DFT results

| formula | space group | case | expt. | theory | remark | result |
|---|---|---|---|---|---|---|
| rhombohedral YZnPO | R-3m | +2.25% shear deformation between [1-100] and [11-20] | - | DFT (PBEsol) | - | lowest optical-branch frequency at the BZ center (negative for an imaginary mode) 84.09 cm-1 |
| monoclinic scandium vanadate | P2/c | - | - | rev-vdW-DF2+U | - | hole eff. mass (directional harmonic avg.) 1.372 m_0 |
| Zr3FeRh2 | P4/mmm | - | - | optB88-vdW | doubtful: it includes the strain energy of another functional's geometry | formation energy from the elements -0.62 eV atom⁻¹ |
| MgScTiCSn | Pmmm | +1.5% uniaxial strain along [010] | - | r2SCAN meta-GGA | - | maximum distance from Ti to its first-shell neighbors 2.133 angstrom; avg. transverse strain ε_T -0.235 % |
| rhombohedral In2Ga3P4As | R3m | - | - | HSE12s | - | calculated band gap E_g 1.09 eV |
| MgO | P3m1 | - | MgO (Fm-3m): refractive index = 1.73 (at 589 nm); MgO (NaCl type, Fm-3m): electronic permittivity = 3 | r2SCAN meta-GGA | - | lowest optical-branch frequency at the BZ center (negative for an imaginary mode) 87.95 cm-1; relative permittivity ε_r (electronic contribution, averaged over directions) 2.830; orientationally averaged refractive index in the long-wavelength limit 1.682; n_e − n_o 0.014 |
| tetragonal La2GeMoO8 | I-4 | (001) plane strained biaxially by +0.8% | - | r2SCAN+SOC | - | calculated band gap E_g 2.85 eV |
| tetragonal Ti4Zn | I4/mmm | (100) plane strained biaxially by -2.4% | - | AM05 | - | density of states within about 0.2 eV of the Fermi energy 1.116 states/eV per atom; strain energy 11.53 meV atom⁻¹; average in-plane stress (tensile positive) -4.875 GPa |
| BaCo2Sn2 | I4/mmm | - | - | r2SCAN meta-GGA | - | ρ_calc 6.930 g/cm3; ⟨d_NN⟩ 2.776 angstrom; lattice parameter a 4.516 angstrom; cell length c 11.58 angstrom; ⟨d⟩ from the Co site to its 4 NNs 2.569 angstrom |
| Mg2CdHgZnTe5 | Cm | - | - | optB88-vdW | - | hole eff. mass (directional harmonic avg.) 0.221 m_0 |
| TiNi4Cu | F-43m | - | - | r2SCAN meta-GGA | - | ρ_calc 8.268 g/cm3; ⟨d_NN⟩ 2.434 angstrom; lattice parameter a 6.527 angstrom; ⟨d⟩ from the Ti site to its 16 NNs 2.737 angstrom |
| tetragonal disilicon carbide | I-4m2 | - | - | DFT (PBEsol) | - | lowest optical-branch frequency at the BZ center (negative for an imaginary mode) 154.6 cm-1 |
| tetragonal AlBP2 | P-4m2 | (001) plane strained biaxially by +0.5% | - | r2SCAN meta-GGA | - | strain energy 0.523 meV atom⁻¹; average in-plane stress (tensile positive) 1.099 GPa |
| rhombohedral Hf2AsP | R3m | - | - | DFT (PBEsol) | doubtful | basal-plane ρ_e-ph at 300 K 29.21 μΩ-cm; e-ph resistivity at 300 K (I ∥ c) 72.44 μΩ-cm; electron-phonon coupling constant λ 0.077; electron mean free path λ (300 K) 22.60 nm |
| tetragonal AuAgIn4 | P4/mmm | - | - | DFT (PBEsol) | - | ρ_calc 9.034 g/cm3; ⟨d_NN⟩ 2.836 angstrom; lattice parameter a 4.636 angstrom; cell length c 6.535 angstrom; ⟨d⟩ from the In site to its 10 NNs 3.099 angstrom |
| InAl4P4Sb | R3m | +3% uniaxial strain along [11-20], other dimensions held | - | DFT (PBEsol) | without LO-TO splitting | top zone-centre optical mode 444 cm-1 |
| trigonal BaNaMg2In2 | P-3m1 | - | - | PET-OMat-S (machine-learned potential) | - | formation energy from the elements -0.21 eV atom⁻¹ |
| monoclinic LiAuP2 | C2/m | - | - | r2SCANh | - | calculated E_g^dir 2.144 eV |
| orthorhombic FeRhPt4 | Amm2 | - | - | optB86b-vdW+SOC | - | magnetic moment 0.75 μB per atom |
| O1-nickel dioxide | P-3m1 | +4.5% shear deformation between [11-20] and [0001] | - | MS0 | - | calculated E_g^dir 1.941 eV |
| tetragonal K2AlH5 | P4/mmm | - | - | DFT (PBEsol) | - | conduction-band effective mass 0.47 m_0 |
| monoclinic C3IN | P21/m | - | - | PBEsol+D3(BJ) | doubtful: it relaxed to a cell whose proportions differ from the given one's by over 8% | calculated band gap E_g 2.70 eV |
| monoclinic Ge3SiC4 | Pm | - | - | r2SCAN meta-GGA | - | formation energy from the elements 0.82 eV atom⁻¹ |
| CaCAs2 | R-3m | - | - | r2SCAN meta-GGA | - | hole eff. mass (directional harmonic avg.) 0.237 m_0 |
| Cd2AsI | I-42d | - | - | r2SCAN meta-GGA | - | hole eff. mass (directional harmonic avg.) 0.625 m_0 |
| trigonal thallium(I) selenide | P-3m1 | - | - | DFT (PBEsol) | without LO-TO splitting | top zone-centre optical mode 100 cm-1 |
| tetragonal TiIn | P4/mmm | same cell size and shape as MnIn | - | r2SCAN meta-GGA | without LO-TO splitting | top zone-centre optical mode 254 cm-1 |
| HfV3P2 | I4mm | - | - | MS-B86bl | - | average volume per atom 14.0 Å3/atom |
| orthorhombic Ba2Ni3Ga | Pmm2 | - | - | HSE06 hybrid DFT | - | average volume per atom 23.4 Å3/atom |
| tetragonal HfTiGe2O8 | I-4 | at a pressure of 2 GPa | - | DFT (PBEsol) | - | calculated band gap E_g 2.71 eV |
| zinc-blende aluminum antimonide | - | (110) plane strained biaxially by +1.5% | unstrained AlSb (F-43m): highest zone-centre phonon = 319 cm⁻¹ (infrared reststrahlen reflectivity) | DFT (PBEsol) | without LO-TO splitting | top zone-centre optical mode 307 cm-1 |
| monoclinic CsRbLi4I6 | C2/m | - | - | r2SCAN meta-GGA | - | formation energy from the elements -1.62 eV atom⁻¹ |